Calculations on LaTa2Fe3(110) surface (P4/mmm) (4.3 Å thick) with HSE06 yield a calculated band gap of 0.0 eV. Calculations on Ag substituting for Au (site 4 of 4) in Ca3Au8Si3 (P-1) (1 in 16) with HSE06 yield an average DOS within approximately ±0.4 eV of the Fermi level of 0.304 states/eV per atom. Calculations on the (010) surface of CuZn3Ga (Cmcm) (17.2 Å film) with HISS yield an average DOS within approximately ±0.2 eV of the Fermi level of 0.208 states/eV per atom. Calculations on Au2GeO3 (Cc) with TM yield a lowest photon energy hν with α ≥ 10 μm⁻¹ of 2.652 eV, a R at 589 nm of 21.71 %, a real refractive index (589 nm) of 2.729, an imaginary refractive index (589 nm) of 0.197, a real refractive index (193 nm) of 1.762 and an imaginary refractive index (193 nm) of 1.229. Calculations on Sb4Te3SeBr4 (P3m1) with optB86b-vdW yield a calculated band gap of 0.7 eV. Calculations on a Zn_i (q = 0) center in Zn8SeTe7 (Cm) (periodic cell with 32 atoms) with HSE06 yield a calculated maximum gap around the Fermi energy of 0.482 eV and a calculated ε(lowest unoccupied) − ε(highest occupied) of 0.294 eV. Calculations on Cd3HgSeTe3(010) surface (Cm) (11.3 Å thick) with r²SCAN+rVV10 yield an E_vac − E_CBM of 4.2 eV. With r2SCAN, we obtain for Be17Hf2 (R-3m) a cell length a of 7.467 Å and a c-axis length of 10.89 Å. In the lab, it shows a = 7.499 Å (Th2Zn17 type). Calculations on the (101) surface of Y5PdIn4 (P4/mmm) (13.8 Å film) with HSE06 yield a vacuum work function of 3.6 eV. With r2SCAN, we obtain for a Vac_Sr (q = 0) center (12-fold site) in BaSr2Zn (P4mm) (periodic cell with 32 atoms) an average nearest-neighbor outward relaxation at the defect site of -0.082 Å and a largest atomic shift in the host crystal of 0.388 Å. Calculations on a S_O center in a sheet of germanium monoxide (GeO) (1/16 substitution) with HSE06 (remark: doubtful) yield an E_vac − E_CBM of 2.6 eV. Calculations on a Ge_i (q = 0) center in BaMg4Ge3 (P4/mmm) (periodic cell with 32 atoms) with r2SCAN yield an average DOS within approximately ±0.4 eV of the Fermi level of 0.185 states/eV per atom. Calculations on a vanadium atom occupying a silicon lattice site in orthorhombic barium orthosilicate (1/4 substitution) with MN15 (remark: doubtful) yield a calculated maximum gap around the Fermi energy of 4.806 eV. With optB88-vdW, we obtain for Cu2HfSe2Te(110) surface (C2/m) (11.5 Å thick) an E_vac − E_CBM of 4.5 eV. With mBEEF, we obtain for CaLa4Y (P4/mmm) an average DOS within approximately ±0.2 eV of the Fermi level of 1.351 states/eV per atom. With PBEsol, we obtain for Au3SbBi2(100) surface (Cmcm) (6.8 Å thick) (remark: doubtful) an average DOS within approximately ±0.2 eV of the Fermi level of 0.437 states/eV per atom. With r2SCAN, we obtain for an Al_Ge center (site 8 of 9) in Ge9Si7 (Cm) (1/18 substitution) a cell length a of 13.07 Å, a b-axis lattice constant of 3.919 Å, a c-axis length of 13.70 Å, an average of the 4 shortest interatomic distances from the doping site of 2.463 Å and a change in average atomic volume of 0.426 %. With rVV10, we obtain for a Sc_Cu center in copper metasilicate (CuSiO3) (Pmma) (8.33% Sc doping) (remark: not the ground state) a total spin magnetic moment of the cell of 10 Bohr magnetons and a maximum spin magnetic moment on a single atom of 0.637 Bohr magnetons. With LDA, we obtain for a Li_Si center in β-silicon nitride (1/18 substitution) (remark: doubtful: it includes the strain energy of another functional's geometry) an energy of substitution of 7.7 eV. With PBEsol, we obtain for CsRb3Gd4Se8 (R-3m) a ΔH_f of -1.7 eV/atom. With AM05, we obtain for Na2AgCl3(110) surface (I4/mmm) (11.1 Å thick) an E_vac − E_CBM of 2.7 eV. With HSE06, we obtain for the (11-20) facet of lanthanum fluoride selenide (LaSeF) (P63/mmc) (6.3 Å thick) a calculated band gap of 2.8 eV. Experimentally, bulk LaSeF (P63/mmc) has a band gap of 2.81 eV (powder, diffuse reflectance). With r2SCAN, we obtain for a Ge_Sb center in Y4SbAsSe2 (P2/m) (1/4 substitution) an average DOS within approximately ±0.4 eV of the Fermi level of 0.324 states/eV per atom. With HSE06, we obtain for Pd5Sn(100) surface (C2/m) (4.1 Å thick) an average DOS within approximately ±0.2 eV of the Fermi level of 0.429 states/eV per atom.